DFT-PBE run on rhombohedral C₇GeSi₆ (R3m), [11-20] axis strained uniaxially by -0.5% finished: volume = 10.7 Å³ per atom
DFT-PBEsol run on orthorhombic CrMoN₂ (Pmm2) finished: volume = 9.0 Å³ per atom
PET-OMat-S+D3(BJ) (machine-learned potential) run on rhombohedral GaInMgO₄ (R3m) finished: volume = 11.9 Å³ per atom
DFT-PBE run on tetragonal Ag₂InO₅Ta (P4mm), under 10 GPa finished: volume = 13.6 Å³ per atom
PET-OMat-S (machine-learned potential) run on FeMnB (Ima2) finished: volume = 8.8 Å³ per atom
DFT-PBEsol run on monoclinic Ni₃PtSi₄ (Pm), (001) in-plane biaxial strain of -0.75% finished: volume = 12.5 Å³ per atom
SevenNet-l3i5 (machine-learned potential) run on tetragonal Pt₂Si (I4/mmm), under 10 GPa (remark: doubtful) finished: volume = 15.1 Å³ per atom [experiment: Pt2Si (I4/mmm) at ambient pressure: volume 15.49 Å³/atom (diffraction)]
PET-OMat-S (machine-learned potential) run on LaYRu6Si4 (Pmmm), -1% biaxial strain in the (010) plane finished: volume = 16.4 Å³ per atom
DFT-r2SCAN run on TiW2NbO8 (Pmmm), +3% uniaxial strain along [010] finished: volume = 11.4 Å³ per atom
DFT (LDA) run on γ-GaSe finished: volume = 23.7 Å³ per atom [experiment: GaSe (P63/mmc): volume 24.13 Å³/atom (diffraction)]
MACE-MPA-0 (machine-learned potential) run on cubic O₆PbSrTi₂ (Fm-3m), (001) in-plane biaxial strain of +2% finished: volume = 12.7 Å³ per atom
vdW-DF-cx run on δ′-NbN (P63/mmc), at 20 GPa finished: volume = 10.0 Å³ per atom [experiment: NbN (P63/mmc) at ambient pressure: volume 10.55 Å³/atom (diffraction)]
PBEsol+D3(BJ) run on tetragonal CaInP₂Rb (P-4m2), (001) in-plane biaxial strain of -2.4% finished: volume = 30.6 Å³ per atom
DFT-PBE run on Al2TaRu3 (P4/mmm) finished: volume = 14.4 Å³ per atom
DFT-r2SCAN run on PbAl2SnO6 (I-42m) finished: volume = 10.5 Å³ per atom
MACE-MPA-0 (machine-learned potential) run on trigonal HgOSZn (P3m1) finished: volume = 19.1 Å³ per atom
rVV10 run on trigonal GeIn₃S₇Sb (P3m1) finished: volume = 23.3 Å³ per atom
DFT-PBEsol run on tetragonal Al₂O₆ScY (I-42m) finished: volume = 9.7 Å³ per atom
MACE-MPA-0 (machine-learned potential) run on TaZn3 (Pm-3m) finished: volume = 15.2 Å³ per atom
DFT (LDA) run on CuAu-ordered AgInSe₂ finished: volume = 26.4 Å³ per atom [experiment: AgInSe2 (I-42d): volume 27.00 Å³/atom (diffraction)]
DFT-PBE run on cubic Be₃F₃N (Pm-3m) finished: volume = 7.1 Å³ per atom
DFT-PBE run on orthorhombic NbO₅Ta (Pmc2₁), [010] axis strained uniaxially by +1.5% finished: volume = 18.0 Å³ per atom
SevenNet-l3i5 (machine-learned potential) run on EuRhPdAl9 (P-6m2) finished: volume = 18.8 Å³ per atom
DFT (LDA) run on orthorhombic ordered Ta₀.₅Nb₀.₅O₂ (Cmmm) finished: volume = 11.4 Å³ per atom
DFT-r2SCAN run on Cd6TeS3Se2 (Cm), -1% biaxial strain in the (001) plane finished: volume = 27.8 Å³ per atom
PET-OMat-S (machine-learned potential) run on orthorhombic ordered Ga₀.₇₅Al₀.₂₅As (Amm2) finished: volume = 23.7 Å³ per atom
PET-OMAD-S (machine-learned potential) run on CuAu-I ordered In₀.₅Ga₀.₅As finished: volume = 25.4 Å³ per atom
MACE-MPA-0+D3(BJ) (machine-learned potential) run on rhombohedral AlGa₂In₂Sb₅ (R3m), (0001) in-plane biaxial strain of -0.75% finished: volume = 30.7 Å³ per atom
DFT-PBE run on orthorhombic Al₇Co₄Ir (Pmmm), (001) in-plane biaxial strain of +1% finished: volume = 15.2 Å³ per atom
DFT-PBE run on Sn3SiO8 (Immm), +0.75% biaxial strain in the (001) plane finished: volume = 11.8 Å³ per atom
DFT-PBE run on rhombohedral AuPd₄ScZn₂ (R-3m) finished: volume = 15.9 Å³ per atom
DFT-PBE run on orthorhombic Cr₂Fe₄Sb₆Sm (Cmcm) finished: volume = 18.4 Å³ per atom